According to CHGNet 0.3.0+D3(BJ) (machine-learned potential), ScInAl4N6 [Cm, no. 8] has a volume of 11.7 Å³/atom.
According to SevenNet-0 (machine-learned potential), Li2MgPb [P6_3/mmc, no. 194] (-2.4% (10-10) biaxial strain) has an energy relative to the unstrained cell of 3.397 meV/atom and a mean in-plane stress, positive in tension of -0.933 GPa.
At the PET-OMAD-S+D3(BJ) (machine-learned potential) level, ZnHgSSe [R3m, no. 160] (-0.5% (0001) biaxial strain) shows an energy relative to the unstrained cell of 0.369 meV/atom and a mean in-plane stress, positive in tension of -0.523 GPa.
At the PET-OMat-S (machine-learned potential) level, ZrTi3Si3Ge [Pm] shows a volume of 16.0 Å³/atom.
According to DFT (PBE), BaCd2S3 [Cmmm] (remark: doubtful) has a density of states within about 0.2 eV of the Fermi level of 0.082 states/eV per atom.
At the DFT (PBE) level, NbRuB [P-62m] (on the lattice of NbFeB) shows a mean distance to the nearest neighbour of 2.281 Å and a mean distance from the Ru site to its 12 nearest neighbours of 2.497 Å.
At the PBE+D3(BJ) level, AlBNP [P-6m2, no. 187] shows a volume of 14.0 Å³/atom.
Experimentally, CaSO4 (anhydrite, Cmcm) has a shear modulus of 29.1 GPa (isotropic polycrystal average) and a Young's modulus of 79 GPa. At the DFT (PBEsol) level, calcium sulfate [F-43m, no. 216] shows a shear modulus (Hill average) of 5.44 GPa, a Young's modulus (Hill average) of 15.73 GPa, an elastic constant C11 of 51.48 GPa, an elastic constant C12 of 45.89 GPa and an elastic constant C44 of 8.49 GPa.
At the DFT (PBEsol) level, TlScS2 [P6_3/mmc, no. 194] (+2% (0001) biaxial strain) shows a lowest optical phonon at the zone centre (negative if imaginary) of 34.70 cm⁻¹, a mean electronic relative permittivity of 9.066 and a long-wavelength refractive index (mean over directions) of 3.011.
In experiments on In0.5Ga0.5N (alloy, wurtzite, P63mc), the band gap is 1.75 eV (film, 295 K, optical absorption). According to mBJ, ordered In0.5Ga0.5N [P3m1, no. 156] (P3m1 configuration, 50% heteroatomic pairs) has a computed band gap of 1.53 eV.
At the PBE+D3(BJ) level, SnPtS4 [P2/m, no. 10] (+1% (001) biaxial strain) shows a mean electron mass of 0.50 m_e.
At the rev-vdW-DF2 level, GaBAsSb [R3m, no. 160] shows a volume of 20.2 Å³/atom.
At the DFT (PBE) level, Li2TaNbO6 [R-3, no. 148] (+1% (0001) biaxial strain) shows a mean electron mass of 0.63 m_e.
According to GLLB-SC, TiSnO4 [Pnc2, no. 30] (remark: doubtful) has a hole mass (harmonic mean over directions) of 3.411 m_e.
According to PET-OMat-S (machine-learned potential), NaLuO2 [R-3m, no. 166] has a volume of 13.3 Å³/atom.
According to DFT (PBEsol), C54 TiSi2 [Fddd] (+2% uniaxial strain along [010]) has a longest distance from Si to its first shell of neighbours of 2.811 Å and a mean transverse strain of -0.120 %.